Simulation summary

Co1 Mn1 Rh1 Si1 (F4̄3m) was studied in DFT-PBEsol, where its elastic stiffness c12 equals 195.6 GPa, its elastic stiffness c44 equals 118.0 GPa, its maximum local spin moment equals 3.283 μ_B, its magnetocrystalline anisotropy energy (positive for an easy axis) equals 0.000 meV/atom, its uniaxial magnetocrystalline anisotropy constant K_u (positive for easy axis) equals 0.000 MJ/m³ and its M_orb for the most magnetic atomic species equals 0.020 μ_B.

chromium disilicide (P4/mmm) was studied in DFT-r2SCAN (remark: not the ground state), where its elastic stiffness c12 equals 64.71 GPa, its elastic stiffness c13 equals 100.7 GPa, its elastic stiffness c33 equals 361.2 GPa, its elastic stiffness c44 equals 134.1 GPa, its maximum local spin moment equals 1.946 μ_B and its Hill-averaged Poisson ratio equals 0.218. When CrSi2 (P6222) is measured, the Poisson's ratio is 0.16 (single crystal).

Within DFT-r2SCAN, VRuCoAl (P4mm) is found to have an elastic stiffness c12 of 142.4 GPa, an elastic stiffness c13 of 143.8 GPa, an elastic stiffness c33 of 322.8 GPa, an elastic stiffness c44 of 121.6 GPa, a maximum local spin moment of 1.094 μ_B and a Hill-averaged Poisson ratio of 0.264.

CrMnAl2 (P4/mmm) was studied in DFT-PBEsol, where its elastic stiffness c12 equals 28.63 GPa, its elastic stiffness c13 equals 137.5 GPa, its elastic stiffness c33 equals 194.7 GPa, its elastic stiffness c44 equals 131.4 GPa, its maximum local spin moment equals 2.363 μ_B and its Hill-averaged Poisson ratio equals 0.304.

Co1 Fe1 Mn1 Ni1 (I4̄m2) was studied in DFT-PBEsol, where its elastic stiffness c12 equals 181.9 GPa, its elastic stiffness c13 equals 189.2 GPa, its elastic stiffness c33 equals 395.6 GPa, its elastic stiffness c44 equals 181.8 GPa, its maximum local spin moment equals 1.881 μ_B and its magnetocrystalline anisotropy energy (positive for an easy axis) equals 0.029 meV/atom.

Within DFT (LDA), Ge1 Mn1 Rh1 Ru1 (F4̄3m) is found to have an elastic stiffness c12 of 207.9 GPa, an elastic stiffness c44 of 125.0 GPa, a maximum local spin moment of 3.143 μ_B, a magnetocrystalline anisotropy energy (positive for an easy axis) of 0.000 meV/atom, a uniaxial magnetocrystalline anisotropy constant K_u (positive for easy axis) of 0.000 MJ/m³ and a M_orb for the most magnetic atomic species of 0.043 μ_B.

Within vdW-DF2, CsCl-type plutonium monotelluride is found to have an elastic stiffness c12 of 24.99 GPa, an elastic stiffness c44 of 17.24 GPa, a maximum local spin moment of 5.648 μ_B, a Hill-averaged Poisson ratio of 0.293, a longitudinal wave velocity of the polycrystalline aggregate of 2.717 km s⁻¹ and a shear sound speed (polycrystalline) of 1.470 km s⁻¹.

Within DFT-r2SCAN, WC-type vanadium carbide is found to have an elastic stiffness c12 of 156.8 GPa, an elastic stiffness c13 of 147.7 GPa, an elastic stiffness c33 of 726.6 GPa, an elastic stiffness c44 of 121.8 GPa, a maximum local spin moment of 0.785 μ_B and a Hill-averaged Poisson ratio of 0.264. Experimentally, VC (Fm-3m) has a Poisson's ratio of 0.22 (298 K).

Co2 Ga1 Ge1 (Fm3̄m) was studied in DFT-r2SCAN, where its elastic stiffness c12 equals 136.5 GPa, its elastic stiffness c44 equals 50.04 GPa, its maximum local spin moment equals 0.793 μ_B, its Hill-averaged Poisson ratio equals 0.360, its longitudinal wave velocity of the polycrystalline aggregate equals 5.261 km s⁻¹ and its shear sound speed (polycrystalline) equals 2.461 km s⁻¹.

Fe1 Hf2 Zn1 (P4/mmm) was studied in DFT-PBEsol, where its elastic stiffness c12 equals 99.68 GPa, its elastic stiffness c13 equals 115.7 GPa, its elastic stiffness c33 equals 192.6 GPa, its elastic stiffness c44 equals 52.26 GPa, its maximum local spin moment equals 0.683 μ_B and its magnetocrystalline anisotropy energy (positive for an easy axis) equals -0.020 meV/atom.

full-Heusler Co₂MnGa was studied in DFT-r2SCAN, where its elastic stiffness c12 equals 150.4 GPa, its elastic stiffness c44 equals 155.6 GPa, its maximum local spin moment equals 3.034 μ_B, its Hill-averaged Poisson ratio equals 0.270, its longitudinal wave velocity of the polycrystalline aggregate equals 6.024 km s⁻¹ and its shear sound speed (polycrystalline) equals 3.381 km s⁻¹. Experimentally, it has an ordered moment of 3 μB (L21, for Mn).

Within DFT-PBEsol, LiSmS2 (R-3m) is found to have an elastic stiffness c12 of 33.35 GPa, an elastic stiffness c13 of 27.36 GPa, an elastic stiffness c33 of 61.38 GPa, an elastic stiffness c44 of 20.94 GPa, a maximum local spin moment of 5.215 μ_B and a Hill-averaged Poisson ratio of 0.273.

KFeO3 (Pm-3m) (on the lattice of KOsO3) was studied in DFT-HSE06 (remark: doubtful), where its elastic stiffness c12 equals 41.01 GPa.

Within DFT-r2SCAN, Cd2 Mn1 (P4/mmm) (remark: not the ground state) is found to have an elastic stiffness c12 of 7.65 GPa, an elastic stiffness c13 of 37.13 GPa, an elastic stiffness c33 of 132.3 GPa, an elastic stiffness c44 of 39.00 GPa, a maximum local spin moment of 3.885 μ_B and a Hill-averaged Poisson ratio of 0.285.

Within DFT-PBEsol, Co1 Nb1 Ru1 Ti1 (F4̄3m) (remark: not the ground state) is found to have an elastic stiffness c12 of 185.5 GPa, an elastic stiffness c44 of 78.40 GPa, a maximum local spin moment of 1.163 μ_B, a Hill-averaged Poisson ratio of 0.365, a longitudinal wave velocity of the polycrystalline aggregate of 5.885 km s⁻¹ and a shear sound speed (polycrystalline) of 2.716 km s⁻¹.

Within DFT-r2SCAN, TiFeCoGe (F-43m) is found to have an elastic stiffness c12 of 174.3 GPa, an elastic stiffness c44 of 122.5 GPa, a maximum local spin moment of 0.890 μ_B, a Hill-averaged Poisson ratio of 0.320, a longitudinal wave velocity of the polycrystalline aggregate of 6.276 km s⁻¹ and a shear sound speed (polycrystalline) of 3.231 km s⁻¹.